Calculated properties

| Compound | lab value | Theory | Volume per atom [Å^3/atom] |
|---|---|---|---|
| β-K2SO4-type rubidium zinc bromide | Rb2ZnBr4 (Pna21): volume 35.64 Å³/atom (diffraction) | r2SCAN+rVV10 | 34.2 |